intermetallic Mo$_2$RhNi$_5$ (#38); r²SCAN; atomic volume 12.0 Å³ per atom
As4Te2S (R-3m); rVV10; atomic volume 25.8 Å³ per atom
intermetallic Mn$_3$Cu (#59), -0.75% [001] uniaxial strain; GGA-PBEsol (remark: doubtful); atomic volume 10.6 Å³ per atom
Sn$_4$SSe$_3$ (#65); SOGGA; atomic volume 25.2 Å³ per atom
Rb$_4$HClBr$_2$ (#10); r²SCAN; atomic volume 37.1 Å³ per atom
WSCl4 (P-1); rev-vdW-DF2; atomic volume 25.2 Å³ per atom; vs observed: volume 26.27 Å³/atom (diffraction)
intermetallic Sr$_2$IrPt (#160); r²SCAN; atomic volume 34.1 Å³ per atom
intermetallic ZrTa$_2$Fe$_3$ (#123), ↑↓↑↓ spin stacking of (100) planes; HSE06; atomic volume 16.4 Å³ per atom
cesium silver cadmium telluride CsAgCdTe$_2$ (#119); BLYP; atomic volume 38.8 Å³ per atom
CrMoPAs$_3$ (#8); PET-OMat-S (machine-learned potential); atomic volume 15.6 Å³ per atom
InGa$_3$P$_3$As (#160); GGA-PBEsol; atomic volume 22.0 Å³ per atom
tin selenide Sn$_2$Se$_3$ (#166); rVV10; atomic volume 27.1 Å³ per atom